We ran PBE0@PBE on a sheet of Bi4Te3Se3 and found that its calculated bandgap energy is 1.94 eV.
We ran PBE0 on monoclinic SnSi₂GeO₈ (C2) and found that its calculated bandgap energy is 6.11 eV.
We ran PBEsol on hexagonal AuCuV₂Se₄ (P-6m2) (15 GPa) and found that its calculated bandgap energy is 0.00 eV.
As measured, GaAlO3 (alloy, R-3c) has a band gap of 6.45 eV (film, XPS energy-loss onset). We ran PBE0@PBE on monoclinic GaAlO₃ (Cm) (biaxial ε_∥ = -1.5%, (100) plane) and found that its calculated bandgap energy is 5.83 eV.
We ran LDA on trigonal Mg₃S₂Se (P3m1) and found that its calculated bandgap energy is 2.66 eV.
When trigonal YAl₂Ge₂ (P-3m1) is calculated with revPBE, the calculated bandgap energy is 0.00 eV.
We ran PBEsol on a nanosheet of BiSbSeTe₂ (uniaxially strained in-plane by +4.5%, normal to a shortest lattice vector) and found that its calculated bandgap energy is 0.34 eV.
When monoclinic Ge₃Si₃N₈ (Pm) (ε_biax = +1.5% in the (100) plane, all other strains zero) is calculated with BLYP, the calculated bandgap energy is 3.06 eV.
When CdZnS2 (P3m1) (+1% uniaxial strain along [0001]) is calculated with HSE06@PBE, the calculated bandgap energy is 2.37 eV.
When orthorhombic NbW₃S₈ (Pmm2) (8 GPa) is calculated with PBEsol, the calculated bandgap energy is 0.00 eV.
We ran HSEsol on CaAuAs (P63/mmc) and found that its calculated bandgap energy is 0.00 eV.
Measurements on unstrained Ta2O5 (phase not stated) find a band gap of 4.2 eV (300 K). We ran PBE0+D3(BJ)-ATM on monoclinic Ta₂O₅ (P2₁/m) (fixed V₂O₅ cell) and found that its calculated bandgap energy is 4.99 eV.
We ran PBEsol on tetragonal PbGeTi₂O₆ (P4/mmm) and found that its calculated bandgap energy is 1.77 eV.
When monoclinic TaWC₂ (C2/m) (ε_biax = -2.25% in the (001) plane, all other strains zero) is calculated with LDA, the calculated bandgap energy is 0.00 eV.
We ran PBE on ZrGa2-type TiAl₂ (uniaxial [100] strain of -1.2%) and found that its calculated bandgap energy is 0.00 eV.
When GeSiN2O (Cm) is calculated with GW (G0W0@PBEsol), the calculated bandgap energy is 5.82 eV.